{"formula": "ThCr2Si2-type Co2LaSi2", "xc": "r²SCAN", "remark": "doubtful: it includes the strain energy of another functional's geometry", "energy of formation [eV per atom]": -0.67}
{"formula": "tetragonal Ta3Ti3C4N2", "sg": "P4mm, #99", "xc": "optB88-vdW", "theoretical band gap [eV]": 0.00}
{"formula": "rhombohedral Al8P7As", "sg": "R3, #146", "xc": "MACE-MPA-0 (machine-learned potential)", "lowest optical phonon at the zone centre (negative if imaginary) [cm⁻¹]": 106.6}
{"formula": "monoclinic AlGa3O6", "sg": "Cm, #8", "case": "biaxial ε∥ = -1.5%, (001) plane", "xc": "SevenNet-l3i5 (machine-learned potential)", "volume [Å³ per atom]": 10.3}
{"formula": "orthorhombic ZnMgSeTe", "sg": "Pmm2, #25", "xc": "PET-OMat-S (machine-learned potential)", "volume [Å³ per atom]": 28.5}
{"formula": "hexagonal Mo2NbN3", "sg": "P-6m2, #187", "xc": "DFT-LDA", "remark": "doubtful: it includes the strain energy of another functional's geometry", "energy relative to the P-3m1 order [meV/atom]": 3.445}
{"formula": "monoclinic Ni2CoFe", "sg": "Cm, #8", "xc": "GGA-PBE", "net moment [μB per atom]": 1.38}
{"formula": "rhombohedral ZnCdSeTe", "sg": "R3m, #160", "xc": "HSE06@PBE", "theoretical band gap [eV]": 1.39}
{"formula": "orthorhombic barium indium oxide", "xc": "HSE06@PBE", "theoretical band gap [eV]": 2.25, "experiment": "optical gap 2.94 eV (at an unstated temperature, by diffuse reflectance spectroscopy, on a polycrystal)"}
{"formula": "akimotoite (MgSiO3)", "sg": "R-3", "case": "at 2.5 GPa", "xc": "r²SCAN", "volume [Å³ per atom]": 8.6, "experiment": "MgSiO3 (R-3) at ambient pressure: volume 8.75 Å³/atom (diffraction)"}
{"formula": "MoReTe4", "sg": "P-6m2", "xc": "r²SCAN", "remark": "doubtful: the k-mesh, or the interpolation on it, may be too coarse", "density of states at the Fermi level [states/eV per atom]": 0.358, "spin polarisation near the Fermi level [%]": 80.94}
{"formula": "AlGaO3", "sg": "R32", "xc": "revPBE", "remark": "doubtful", "hole mass (harmonic mean over directions) [m_e]": 1.587}
{"formula": "tetragonal HgK2O2", "sg": "I4/mmm, #139", "case": "biaxial ε∥ = -1%, (110) plane", "xc": "CHGNet 0.3.0 (machine-learned potential)", "energy relative to the unstrained cell [meV/atom]": 1.134, "mean in-plane stress, positive in tension [GPa]": -0.769}
{"formula": "Zr3Pt", "sg": "P63/mmc", "xc": "DFT-LDA", "density of states within about 0.2 eV of the Fermi level [states/eV per atom]": 1.043}
{"formula": "CoNiCu2", "sg": "Imm2", "case": "+1.5% uniaxial strain along [001]", "xc": "GGA-PBEsol", "density of states within about 0.2 eV of the Fermi level [states/eV per atom]": 1.088, "mean Fermi velocity [10⁵ m/s]": 2.460, "spin polarisation near the Fermi level [%]": -66.40, "largest spin moment on one atom [μB]": 1.570, "energy relative to the unstrained cell [meV/atom]": 1.733, "uniaxial stress, positive in tension [GPa]": 3.421}
{"formula": "GeC", "case": "sheet", "xc": "PET-MAD-S 1.6 (machine-learned potential)", "remark": "without LO-TO splitting", "top optical phonon [cm⁻¹]": 847}